Computed values

compound & symmetry & case & functional & remark & result & experimental value \\
\hline
La₅Ru₁₉P₁₂ & P6̄2m & - & r²SCAN & - & formation energy -0.89 eV atom⁻¹ & - \\
NiFe2O4 & P4122 & (110) surface & HSE06, as a correction to r2SCAN+rVV10 & about 0.5 eV more on a face of like energy & ionisation energy calculated with HSE06 6.36 eV; hybrid-functional (HSE06) electron affinity at the most stable facet 3.43 eV & - \\
NiInO₃ & Pnma & (121) surface & r²SCAN & - & WF 6.18 eV & - \\
Mn₃WO₆ & R3̄ & - & r2SCANh & - & maximum magnetic moment on an individual atom 4.12 μ_B; net magnetization 0.00 T; energy gain of the FM state over the most stable alternative spin configuration -21 meV per magnetic atom & Mn3WO6 (Ni3TeO6-type, R3): ordered moment = 4.2 μB (for Mn, 5 K, neutron powder diffraction) \\